CaPtSi3 (I4mm): calculated and measured properties

Lattice constant a
- calculated, r2SCAN: 4.225 Å
- expt.: 4.199 Å (tetragonal, noncentrosymmetric CeRhSi3 type, 100 K, synchrotron powder XRD)
- expt.: 4.218 Å (298 K, powder X-ray diffraction)

Band gap
- calculated, PBE: 0.00 eV
- calculated, LDA: 0.00 eV
- calculated, r2SCAN: 0.00 eV
- calculated, r2SCAN+SOC: 0.00 eV
- calculated, PBEsol: 0.00 eV
- calculated, MS0: 0.00 eV
- calculated, optB86b-vdW: 0.00 eV
- calculated, HSE06: 0.00 eV
- expt.: 0 eV (a metal, no gap)

Lattice constant c
- calculated, r2SCAN: 9.846 Å
- expt.: 9.811 Å (tetragonal, noncentrosymmetric CeRhSi3 type, 100 K, synchrotron powder XRD)